Simulation summary

Compound, Symmetry, System, Theory, Remark, Result, lab value
HfSi2O6, C222, at 12 GPa, GGA-PBE, doubtful, cell volume per atom 14 A^3/atom, -
CsScMo₂O₈ (cesium scandium molybdate), P3̄m1, under uniaxial strain of +0.5% in the [11̄00] direction, HSEsol, -, calculated smallest valence-to-conduction band gap at the same k-point 5.072 eV, -
NiAs-type chromium monotelluride, P6₃/mmc, -, GGA-PBEsol, -, N(E) within ~0.2 eV of EF 0.730 states/eV per atom; electron spin polarization in an energy window around EF 43.20 %; highest spin moment of any atom 3.167 μ_B, "ordered moment 2.45 μB (NiAs type, for Cr)"
Al₄In₃P₅As₂, Cm, -, GGA-PBE, -, heat of formation -0.4 eV/atom, -
MnRb₅Ge₈, R3̄m, -, GGA-PBE, -, highest spin moment of any atom 3.610 μ_B, -
In₂Fe₃, R3̄m, -, GGA-PBE, -, cell volume per atom 16 A^3/atom, -
SnGeO₄, Cmmm, under uniaxial strain of +3% in the [001] direction, GGA-PBE, -, cell volume per atom 12 A^3/atom, -
NbSi₅C₆, P3m1, -, GFN1-xTB (tight binding), -, lowest optical phonon frequency at Γ (imaginary shown as negative) 76.08 cm^-1, -
rhombohedral neodymium oxyfluoride, R3̄m, "biaxial ε∥ = -4.5%, (0001) plane", GGA-PBEsol, -, εzz (z normal to the (0001) plane) 4.872 %, -
Al₂O₃ (alumina), Pna2₁, -, rigid-ion Morse (force field), -, cell volume per atom 9 A^3/atom, volume 9.03 Å³/atom (diffraction)
Au2MgGeS4, I-42m, -, MACE-MPA-0 (machine-learned potential), -, cell volume per atom 23 A^3/atom, -
PbSi₂CGe₂, P3m1, using the SnSi₂CGe₂ cell parameters, GGA-PBEsol, doubtful, N(E) within ~0.2 eV of EF 0.282 states/eV per atom, -